First-principles data

According to r2SCAN, ZnAs2O4 (zinc metaarsenite) [P4_2/mbc] has a mean atomic volume of 14.3 Å³ per atom. Experiment gives ZnAs2O4 (P21/c) a volume of 14.33 Å³/atom (diffraction). At the r2SCAN level, Ba5Cd2Sb4O2 [C2/m] shows a mean atomic volume of 30.1 Å³ per atom. Measurements on it find a volume of 29.47 Å³/atom (200 K, diffraction). At the r2SCAN level, K2Eu2Ti3O10 [I4/mmm] shows a mean atomic volume of 12.9 Å³ per atom. At the r²SCAN+rVV10 level, PdCl2 (palladium dichloride) [Imma] shows a mean atomic volume of 22.5 Å³ per atom. As measured, PdCl2 (Pnnm) has a volume of 23.33 Å³/atom (diffraction). According to r²SCANh, ordered Ga0.5Al0.5P [P-4m2] has a mean atomic volume of 20.4 Å³ per atom. At the r2SCAN level, ThAl2 [Fd-3m] shows a mean atomic volume of 21.6 Å³ per atom. In the lab, ThAl2 (P6/mmm) shows a volume of 23.13 Å³/atom (diffraction). At the PBE level, AuUTe2 [P3m1] shows a mean atomic volume of 32.0 Å³ per atom. At the r²SCAN+U level, CrNbVO6 [P4_2nm] shows a mean atomic volume of 10.5 Å³ per atom. At the BEEF-vdW level, Yb2ZrS4 [I4/mmm] shows a mean atomic volume of 23.2 Å³ per atom. According to r²SCAN+rVV10, Rb2PdBr4 (rubidium tetrabromopalladate(II)) [P4/mmm] has a mean atomic volume of 35.9 Å³ per atom. At the r2SCAN level, BaRuPtAs2 [I4/mmm] shows a mean atomic volume of 21.8 Å³ per atom. At the PBE level, Na2FeS2 [Ibam] shows a mean atomic volume of 20.8 Å³ per atom. At the r2SCAN level, LiOsWO6 [Cmmm] shows a mean atomic volume of 10.9 Å³ per atom. At the r²SCAN+rVV10 level, MnI2 [P42/nmc] shows a mean atomic volume of 38.0 Å³ per atom. At the r²SCAN+rVV10 level, LuGaWO6 [P312] shows a mean atomic volume of 11.7 Å³ per atom. According to r2SCAN, Sc2MnSi2 [P4/mbm] has a mean atomic volume of 17.2 Å³ per atom.